compound; space group; theory; mean atomic volume [Å³ per atom]; experiment
half-Heusler MnIrSn; -; MACE-MPA-0 (a learned potential that was trained on PBE), at its own relaxed structure and not DFT's; 19.5; volume = 19.69 Å³/atom (diffraction)
monoclinic SbTeI; C2/m, monoclinic; LAK; 40.1; volume = 34.63 Å³/atom (diffraction)
t-ZrO₂; -; r2SCANh; 11.2; volume = 11.13 Å³/atom (diffraction)
magnetoplumbite-type BaFe₁₂O₁₉; -; LDA; 8.9; volume = 10.55 Å³/atom (diffraction)
MoI2; Cmce; PET-OMATPES (a learned potential that was trained on r2SCAN), at its own relaxed structure and not DFT's; 37.3; volume = 34.64 Å³/atom (diffraction)
orthorhombic Sr₂SnSe₅; P2₁2₁2, orthorhombic; LAK; 28.9; volume = 26.77 Å³/atom (293 K, diffraction)
rhombohedral Li₃Al₂; R3̄m, rhombohedral; PBE; 16.1; -
hexagonal Nd₃Ga₃Ge₂O₁₀S₃; P6̄2c, hexagonal; r2SCANh; 15.3; -
beta-CdTeO₃; -; r2SCAN0; 14.9; volume = 14.95 Å³/atom (293 K, diffraction)
CdSnP₂ chalcopyrite; -; PBE0; 25.4; -
tetragonal LiBa₄Ga₅Se₁₂; P4̄2₁c, tetragonal; MS2; 27.9; volume = 27.35 Å³/atom (93 K, diffraction)
hcp Mg; -; PBEsol; 22.5; volume = 23.79 Å³/atom (diffraction)
fcc Rh; -; optB88-vdW; 14.1; volume = 13.75 Å³/atom (diffraction)
tetragonal Cs₅P₅Se₁₂; P4̄, tetragonal; rVV10; 33.2; volume = 33.46 Å³/atom (292 K, diffraction)
pyrite-type RuS2; Pa-3; SCAN; 14.8; volume = 14.72 Å³/atom (diffraction)
orthorhombic Ba₃Er₂P₄S₁₆; Pbcn, orthorhombic; HSE06; 25.4; volume = 24.56 Å³/atom (293 K, diffraction)